DFT results

C26H18N4Ni (space group Cmc21), 1.5 GPa | r2SCAN+rVV10 (remark: doubtful) | average electron effective mass: 2.08 mₑ
AgAlPbS4 (space group C2) | rSCAN (remark: doubtful: it includes the strain energy of another functional's geometry) | E_f: -0.51 eV per atom
calcite-type InBO3 (space group R-3c) | HSE06@PBE | calculated electronic band gap: 4.62 eV; vs observed: band gap 5.4 eV (powder)
CaIn2Te4 (space group I422) | HSE06 hybrid DFT | elastic stiffness constant C33: 72.64 GPa | elastic stiffness constant C44: 14.52 GPa | Voigt-Reuss-Hill Poisson ratio ν_VRH: 0.345
CuGe4Se5 (space group Immm) | SevenNet-l3i5 (machine-learned potential) | lowest zone-centre optic mode frequency (negative when imaginary): -75.60 cm-1
CdGeSe (space group P3m1) | rev-vdW-DF2 | lowest zone-centre optic mode frequency (negative when imaginary): 87.16 cm-1 | spectral reflectance at 589 nm: 69.09 % | refractive index n (λ = 589 nm): 2.991 | imaginary part of the refractive index at 589 nm: 4.773 | refractive index n (λ = 193 nm): 0.828 | imaginary part of the refractive index at 193 nm: 1.807
C18H15IF3NO (space group P1) | rVV10 (remark: doubtful: the cell isn't fully relaxed) | E_f: -0.31 eV per atom
RbGeCl3 (space group Cmcm) | WC | average electron effective mass: 0.55 mₑ
C6H6O4 (space group P21) | r2SCAN+D3(BJ) (remark: doubtful: the cell isn't fully relaxed) | mh* (harmonic average over directions): 3.948 mₑ
PbFBr (space group Cmcm) | TASK (remark: doubtful) | average electron effective mass: 0.37 mₑ
BaSrSnO4 (space group Cmc21) | r2SCAN meta-GGA | volume: 15.7 Å³ per atom
CeCoNiAs2 (space group P4/nmm), under uniaxial strain of -3.6% in the [110] direction, other dimensions fixed | SevenNet-0 (machine-learned potential) | E_strain: 11.74 meV atom⁻¹ | stress along the uniaxial loading direction (positive for tension): -6.531 GPa
Ni3AgCu2Al2 (space group Pmmm) | HSE06 hybrid DFT | volume: 12.3 Å³ per atom
OsP6O12 (space group R-3) | rev-vdW-DF2 | volume: 13.9 Å³ per atom
NiBeZn2S4 (space group I-42m) | DFT (PBEsol) | density of states within about 0.2 eV of the Fermi energy: 0.443 states/eV per atom | spin polarization around the Fermi energy: -69.43 % | highest spin moment of any atom: 1.135 μB
CdPb7Te8 (space group R3m) | MACE-MPA-0 (machine-learned potential) | volume: 45.7 Å³ per atom
NaLiSc2S4 (space group P3m1) | r2SCAN meta-GGA | calculated electronic band gap: 1.88 eV
C5FeO5 (space group C2/c), at 2 GPa | rVV10 (remark: doubtful) | mh* (harmonic average over directions): 5.202 mₑ
ZrGaAl2 (space group P4/mmm) | HSE06 hybrid DFT | θD from elastic constants: 429.8 K
Re2MoTe6 (space group C2/m) | rev-vdW-DF2 | volume: 24.7 Å³ per atom
TiFe6Ge4Si2 (space group P6/mmm) | PET-OMat-S (machine-learned potential) | volume: 12.8 Å³ per atom
Ge2SeS3 (space group Pmc21) | DFT (PBEsol) | E_f: -0.08 eV per atom
Hf3Zr3GeSi2 (space group P-62m), fixed Hf3Ti3GeSi2 cell | r2SCAN meta-GGA | incompressibility: 211 GPa
CoIrGe2 (space group P21) | DFT (PBEsol) | volume: 13.4 Å³ per atom
PbGaBO4 (space group Pnma) | G0W0+BSE | RI at 589 nm (incl. excitons): 2.173
Ti2SiPTe2 (space group P-4m2) | rVV10 | lowest zone-centre optic mode frequency (negative when imaginary): 66.78 cm-1
layered hexagonal MgMoN2, under uniaxial strain of -0.5% in the [11-20] direction | HSE06 hybrid DFT | calculated electronic band gap: 1.27 eV
La2PbI2 (space group R-3m), under biaxial strain of +1% in the (001) plane, other dimensions fixed | PBEsol+D3(BJ) | average electron effective mass: 0.36 mₑ
W2FeB2 (space group P4/mbm), under uniaxial strain of +1.5% in the [001] direction | DFT (PBEsol) | density of states within about 0.2 eV of the Fermi energy: 0.520 states/eV per atom | spin polarization around the Fermi energy: -44.99 % | highest spin moment of any atom: 1.498 μB | orbital magnetic moment μL of the most magnetic species: 0.105 μB | E_strain: 2.423 meV atom⁻¹ | stress along the uniaxial loading direction (positive for tension): 4.756 GPa
Nb4CoNi3Si4 (space group Pm) | r2SCAN meta-GGA | density of states within about 0.4 eV of the Fermi energy: 0.576 states/eV per atom
C5H6N2O5 (space group P-1), at 6 GPa | rVV10 | volume: 7.4 Å³ per atom; vs observed: C5H6N2O5 (P-1) at ambient pressure: volume 9.51 Å³/atom (298 K, diffraction)
LaLu2NbO7 (space group Cmcm) | r2SCANh | calculated electronic band gap: 4.14 eV